Computed values

Calculations on HfO2 [Pbca] with GGA-PBEsol yield a volume of 11.4 Å³/atom. In the lab, it shows a volume of 11.04 Å³/atom (diffraction). With GGA-PBEsol, we obtain for BaCaZr2O6 [Fm-3m] a volume of 14.2 Å³/atom. Calculations on HfTi3O8 [P-4m2] with LDA+U yield a volume of 9.8 Å³/atom. Calculations on orthorhombic ScTaGa2As2 (scandium tantalum gallium arsenide) [F222] with GGA-PBEsol yield a volume of 16.6 Å³/atom. With MACE-MPA-0 (machine-learned potential), we obtain for Pb3ZrTi2O9 [Pm] a volume of 14.8 Å³/atom. With PET-OMAD-S (machine-learned potential), we obtain for tetragonal KAu4Ge2 (potassium gold germanide) [I4/mcm] a volume of 21.2 Å³/atom. Calculations on FeNi2 [P2/m] with PET-OMat-S (machine-learned potential) yield a volume of 11.1 Å³/atom. Calculations on orthorhombic Cr2MoO9 (chromium molybdenum oxide) [Cmmm] with GGA-PBEsol yield a volume of 13.3 Å³/atom. With GGA-PBEsol, we obtain for rhombohedral Sc2AlGaO6 (scandium aluminum gallium oxide) [R3] a volume of 10.3 Å³/atom. Calculations on monoclinic BaAgCuO2 (barium silver copper oxide) [C2/c] with GGA-PBE yield a volume of 18.1 Å³/atom. Calculations on monoclinic Ga2Li2Se3S [Cm] with SevenNet-l3i5 (machine-learned potential) yield a volume of 23.2 Å³/atom. With GGA-PBEsol, we obtain for Fe [Fm-3m] (remark: doubtful) a volume of 9.8 Å³/atom. As measured, Fe (Im-3m) has a volume of 11.73 Å³/atom (diffraction).